[DFT (LDA)] In2SeS, sheet: computed width of the largest electronic gap close to E_F = 1.677 eV, computed gap between the highest occupied and lowest unoccupied levels = 1.677 eV
[rev-vdW-DF2] AgNa₅O₂Te in P4/mmm, neutral Te monovacancy, 36-atom supercell: computed width of the largest electronic gap close to E_F = 0.670 eV, computed gap between the highest occupied and lowest unoccupied levels = 0.057 eV
[hybrid DFT (HSE06)] Mo2SeTe3 in P-3m1, neutral Te vacancy (site 2 of 3), 36-atom cell: computed width of the largest electronic gap close to E_F = 0.357 eV, computed gap between the highest occupied and lowest unoccupied levels = 0.357 eV
[PBE+D3(BJ)] SnSSe in P21/m, under +1.6% of biaxial strain in the (100) plane ({0001} on the underlying hexagonal axes): computed width of the largest electronic gap close to E_F = 0.629 eV, computed gap between the highest occupied and lowest unoccupied levels = 0.629 eV [measured: SnSSe (alloy, P-3m1): band gap 1.59 eV (nanostructure, diffuse reflectance)]
[DFT-PBE] Ba₂O₆ScTa in Amm2 (remark: doubtful): computed width of the largest electronic gap close to E_F = 1.730 eV, computed gap between the highest occupied and lowest unoccupied levels = 1.730 eV [measured: Ba2O6ScTa (Fm-3m): band gap 4.66 eV (powder, diffuse reflectance)]
[hybrid DFT (HSE06)] N-phase NaNbO₃, N at the O position, N doping level: 16.7%: computed width of the largest electronic gap close to E_F = 0.879 eV, computed gap between the highest occupied and lowest unoccupied levels = 0.000 eV, net magnetic moment of the simulation cell (spin only) = 1 μ_B, maximum spin magnetic moment on a single atom = 0.616 μ_B [measured: undoped NaNbO3 (Pbcm): band gap 3.4 eV (photoconductivity)]
[r2SCANh] LaNaOSe in R3m: computed width of the largest electronic gap close to E_F = 3.164 eV, computed gap between the highest occupied and lowest unoccupied levels = 3.164 eV
[DFT-PBEsol] O₂Zr in Ccce, with +2% equibiaxial strain applied parallel to (110): computed width of the largest electronic gap close to E_F = 3.949 eV, computed gap between the highest occupied and lowest unoccupied levels = 3.949 eV [measured: unstrained O2Zr (phase not stated): band gap 5.7 eV (approximate)]
[DFT (r2SCAN)] AlAsGa₂P₂ in P3m1, neutral As monovacancy, 24-atom supercell: computed width of the largest electronic gap close to E_F = 0.606 eV, computed gap between the highest occupied and lowest unoccupied levels = 0.000 eV
[DFT (LDA)] Ge₂N₄Si in R3m, Cr at the Ge position (4-fold site), 1 out of 8 (remark: doubtful): computed width of the largest electronic gap close to E_F = 0.350 eV
[DFT-PBEsol] Hf₃O₈Sn in Immm, neutral O monovacancy (site 1 of 3), 24-atom supercell: computed width of the largest electronic gap close to E_F = 1.928 eV, computed gap between the highest occupied and lowest unoccupied levels = 1.928 eV
[DFT-PBE] AlGa₂InO₆ in Cm, neutral O monovacancy (next to 2 Al, 1 Ga and 1 In), 30-atom supercell: computed width of the largest electronic gap close to E_F = 2.116 eV, computed gap between the highest occupied and lowest unoccupied levels = 2.116 eV